formula, symmetry, case, theory, remark, result, experiment
MnFe4Pt2Ni, "Pm, #6", -, MACE-MPA-0 (machine-learned potential), -, mean atomic volume 13 A^3/atom, -
Na9NTe3, Pm-3m, -, r2SCAN, -, mean atomic volume 26 A^3/atom, -
In3Ga4P3Sb4, "R3m, #160", [0001] axis strained uniaxially by +2.25%, PBEsol, -, mean atomic volume 28 A^3/atom, -
CuNbO3, "P21/c, #14", -0.8% equibiaxial strain in (100), PBEsol, -, optical absorption threshold at 10 per micron 1.480 eV; reflectance at 589 nm 36.70 %; real refractive index (589 nm) 3.316; extinction coefficient k at 589 nm 1.526; real refractive index (193 nm) 1.878; extinction coefficient k at 193 nm 1.480, -
SnF4, "C2/c, #15", under 2 GPa, PET-OMat-S+D3(BJ) (machine-learned potential), -, mean atomic volume 12 A^3/atom, SnF4 (I4/mmm) at ambient pressure: volume = 13.01 Å³/atom (diffraction)
Cr3Ga, "Pm-3n, #223", -, PBEsol, -, electronic density of states near the Fermi level (within about 0.2 eV) 0.672 states/eV per atom, -
V8CrTa, C2/m, -, HSE06, -, electronic density of states near the Fermi level (within about 0.2 eV) 0.903 states/eV per atom, -
C14H18Cu2Cl4N2, C2/m, -, optB88-vdW, -, calculated band-gap energy 0.3 eV, -
HfTi7O16, P1, "+2% uniaxial strain along [001], other dimensions held", GW (G0W0@r2SCAN), -, "calculated direct gap Eg,dir 3.889 eV", -
CrMn3Te8, R-3m, -, N12-SX, -, calculated band-gap energy 0.0 eV, -
C3H6MoN2O6, "P21/m, #11", under 3 GPa, r2SCAN+rVV10, -, a-axis length 6.991 angstrom; b-axis lattice constant 6.414 angstrom; unit-cell parameter c 8.043 angstrom; volumetric mass density 2.595 g/cm3; average nearest-neighbor distance ⟨dNN⟩ 1.218 angstrom; shortest H nearest-neighbour distance 0.977 angstrom, -
AgRbK2Cl4, P2/m, -, r2SCAN, -, mean atomic volume 30 A^3/atom, -
IrCo5Ag2, "Amm2, #38", -, LDA, -, total magnetic moment per atom 1.1 μB/atom, -
Si4GeSn3, P3m1, +1.6% biaxial strain in the (0001) plane, GFN1-xTB (tight binding), -, mean atomic volume 27 A^3/atom, -
Ta4Mo3, "C2/m, #12", -, EAM (force field), -, mean atomic volume 17 A^3/atom, -
MoCo3, "P-6m2, #187", -, r2SCAN, doubtful, mean atomic volume 12 A^3/atom, MoCo3 (P63/mmc): volume = 11.69 Å³/atom (diffraction)
MgCdS2, "P3m1, #156", -1% equibiaxial strain in (10-10), LDA, -, electron effective mass 0.19 m0, -
Sn2Ta2S5Se3, "P3m1, #156", under 3 GPa, r2SCAN+D3(BJ), -, mean atomic volume 21 A^3/atom, -
MnPt2PdCo2, "P4mm, #99", -, HSEsol, -, total magnetic moment per atom 1.5 μB/atom, -
TiFe2Ge, Fm-3m, on the lattice of HfFe2Ge, SevenNet-0 (machine-learned potential), -, bulk modulus 93 GPa, -
HfZr2Pt4Ge4, Immm, on the lattice of HfZr2Ni4Ge4, r2SCAN, -, bulk modulus 336 GPa, -
GdCdAsO, "P4/nmm, #129", in the unit cell of GdZnAsO, r2SCAN, -, total magnetic moment per atom 1.8 μB/atom, -
Re7Fe, Fm-3m, on the lattice of Mn7Fe, MS-PBEl, -, total magnetic moment per atom 0.0 μB/atom, -
Ta3MoC4, "R-3m, #166", -, PET-MAD-S 1.6 (machine-learned potential), -, mean atomic volume 11 A^3/atom, -
CaGa2SiO6, "Cc, #9", -, TASK, -, "calculated direct gap Eg,dir 5.392 eV", -
Zr2VS4Te2, "Cm, #8", -, r2SCAN+SOC, -, electronic density of states near the Fermi level (within about 0.2 eV) 0.391 states/eV per atom; maximum local spin moment 1.513 Bohr magnetons; largest absolute orbital contribution to an atom's magnetic moment 0.021 Bohr magnetons, -
VMo4S4Se6, "P3m1, #156", -, LDA, -, total magnetic moment per atom 0.0 μB/atom, -
orthorhombic-I ZrO2, "Pbca, #61", shear strain of +3% between the [010] and [001] directions, MACE-MPA-0 (machine-learned potential), -, ΔE vs. the undeformed cell 3.286 meV/atom; σ_shear 2.979 GPa, -
Ti2Pt3Ni3, "Pmmm, #47", [010] axis strained uniaxially by +1%, PBEsol, "doubtful: the average over energy may be far from the value at the Fermi level itself, and can even change the other way", electronic density of states near the Fermi level (within about 0.2 eV) 0.336 states/eV per atom, -
GaAlBAs3, "Cm, #8", in the unit cell of GaAlBP3, PBEsol, -, elastic Debye temperature θD 415.4 K, -
Cs2GeCl3Br, "I4mm, #107", in the unit cell of Cs2SnCl3Br, HSE06, -, calculated band-gap energy 2.7 eV, -
Pt5Zn, "P4/mmm, #123", -, AM05, -, electronic density of states near the Fermi level (within about 0.2 eV) 1.284 states/eV per atom, -